Computed values

According to r2SCAN+rVV10, CsSbTe4 (space group P21/m) has an average volume per atom of 37.1 Å³/atom.

At the PBEsol level, TiWAs2 (titanium tungsten arsenide) (space group P-6m2, #187) shows a K_0 of 169 GPa.

Measurements on Lu2Si2O7 (C2/m) find an optical gap of 7.15 eV (10 K, exciton peak in synchrotron VUV luminescence excitation). At the HSE06 level, Lu2Si2O7 (space group P21/c, #14) shows a calculated E_gap of 6.69 eV.

At the HSE06 level, Th3SnO8 (thorium tin oxide) (space group Pca21, #29) shows an average volume per atom of 13.9 Å³/atom.

At the r²SCAN level, BaAcScZrO6 (space group P1, #1) shows a modulus of rigidity of 80 GPa and a modulus of elasticity of 205 GPa.

At the r²SCAN level, SiB2S3 (space group Im-3, #204) shows a ρ of 1.89 g cm⁻³, an energy relative to the most stable decomposition products of 25 meV per atom and a cohesive energy of 4.87 eV per atom.

At the r²SCAN level, the (20-21) surface of Rh3GaBi2 (space group P-62m) shows an E_vac − E_F of 4.36 eV.

At the r2SCAN+rVV10 level, Y3Se4 (space group Cmmm) shows a heat of formation of -2.18 eV per atom.

According to r2SCANh, CaY2ReIrH12 (space group R3m, #160) has an average volume per atom of 10.3 Å³/atom.

At the r²SCAN level, CoNiBe2 (space group Pmc21) shows a maximum local moment m_max of 1.46 Bohr magnetons, a μ_0M of 0.00 T, an abs(P(E_F)) of 0.00 % and an energy by which FM order is favored over the best competing order of -41 meV per magnetic atom.

At the r²SCAN level, Cu2Be3B (copper beryllium boride) (space group R-3m, #166) shows a net magnetization of 0.00 μB per atom.

According to r²SCAN, the (105) surface of BaNi2Ge2 (space group I4/mmm) (no spin) has an E_surf of 0.80 J m⁻².